Simulation summary

| Compound | Symmetry | Case | Theory | Remark | Result | experiment |
|---|---|---|---|---|---|---|
| YAu4Ag2 | I4/mmm, No. 139 | +1% (001) biaxial strain | PET-MAD-S 1.6 (machine-learned potential) | - | volume 20 Å³/atom | - |
| HfAl4C5 | R-3m, No. 166 | at the lattice parameters of HfTi4C5 | r2SCAN meta-GGA | - | mean distance to the nearest neighbour 2.181 Å; mean distance from the Al site to its 6 nearest neighbours 2.183 Å | - |
| YRhP | I41md, No. 109 | - | PET-OMat-S (machine-learned potential) | without LO-TO splitting | top optical phonon 368 cm-1 | - |
| MnTiCl6 | R-3 | - | DFT (PBEsol) | without LO-TO splitting | top optical phonon 320 cm-1 | - |
| γ-InSe | - | [1-100] axis strained uniaxially by +1% | HSE06+D3 | - | calculated band gap 1.1 eV | unstrained InSe (γ, R3m): band gap = 1.29 eV |
| PbNiC2O6 | R-3m, No. 166 | - | optB88-vdW | doubtful | mean electron mass 1.72 m_e | - |
| V3B4 | Immm, No. 71 | [001] axis strained uniaxially by -3% | r2SCAN meta-GGA | - | volume 8 Å³/atom | unstrained V3B4 (Immm): volume = 8.62 Å³/atom (295 K, diffraction) |
| C34H42N6NiS4 | P-1, No. 2 | - | BEEF-vdW | doubtful: the cell isn't fully relaxed | volume 11 Å³/atom | volume = 10.96 Å³/atom (296 K, diffraction) |
| Cu2SiSe3 | Cmc21, No. 36 | - | revPBE0 | - | onset of strong absorption (10 per μm) 2.972 eV; reflectance at 589 nm 24.49 %; refractive index at 589 nm 2.959; extinction coefficient at 589 nm 0.000; refractive index at 193 nm 2.410; extinction coefficient at 193 nm 1.489 | - |
| Ti3Sn | Pm-3m, No. 221 | at the lattice parameters of Sc3Sn | LDA (VWN) | - | density of states within about 0.2 eV of the Fermi level 1.983 states/eV per atom; mean Fermi velocity 1.524 10⁵ m/s; largest spin moment on one atom 0.000 μB | - |
| Ti2Ta3V3 | Immm, No. 71 | - | r2SCAN meta-GGA | - | energy of formation 0.0 eV/atom | - |
| CoI2 | - | atomically thin sheet | DFT-LDA | - | density of states within about 0.2 eV of the Fermi level 0.848 states/eV per atom; spin polarisation near the Fermi level 91.24 %; largest spin moment on one atom 0.796 μB | - |
| Bi2WO6 | Aea2, No. 41 | -1.5% (001) biaxial strain | DFT (PBEsol) | doubtful | mean electron mass 1.57 m_e | - |
| HfRu4Ge3 | Pmmm, No. 47 | - | AM05 | - | density of states within about 0.2 eV of the Fermi level 0.213 states/eV per atom | - |
| Te2SeSO8 | Cm, No. 8 | [010] axis strained uniaxially by +0.5% | DFT (PBEsol) | - | energy relative to the unstrained cell 0.198 meV/atom; uniaxial stress, positive in tension 1.123 GPa | - |
| Ag2Co5Cu | Cmmm, No. 65 | - | DFT (PBEsol) | - | volume 12 Å³/atom | - |
| MnZn12 | Im-3 | - | r2SCAN meta-GGA | - | reflectance at 589 nm 80.15 %; refractive index at 589 nm 2.188; extinction coefficient at 589 nm 5.825; refractive index at 193 nm 0.345; extinction coefficient at 193 nm 1.814 | - |
| Al5B2P2As5 | R3m, No. 160 | +1% (0001) biaxial strain | r2SCAN meta-GGA | - | lattice constant a 3.838 Å; lattice constant c 65.60 Å; density 3.531 g/cm³; mean distance to the nearest neighbour 2.287 Å; shortest distance from P to its first shell of neighbours 2.292 Å; longest distance from P to its first shell of neighbours 2.368 Å | - |
| Ba2FePbO6 | Fm-3m, No. 225 | under an applied pressure of 3 GPa | DFT (PBEsol) | not the ground state | volume 13 Å³/atom | - |
| Bi4Te4SeS | P2/m, No. 10 | [010] axis strained uniaxially by -1.5% | PET-OMat-S+D3(BJ) (machine-learned potential) | - | volume 31 Å³/atom | - |
| La2In2O4I3Br | I4mm | - | DSH | - | calculated band gap 2.0 eV | - |
| Li2Ti7Nb6O30 | P3, No. 143 | - | HSE06 hybrid DFT | - | calculated smallest direct gap 3.941 eV | - |
| rutile SnO2 | - | - | DFT (PBEsol) | - | calculated band gap 0.9 eV | band gap = 3.5 eV (approximate) |
| Fe3Sn2Ge | P6/mmm, No. 191 | parallel spins | mTASK | - | density of states within about 0.2 eV of the Fermi level 0.377 states/eV per atom; largest spin moment on one atom 2.633 μB | - |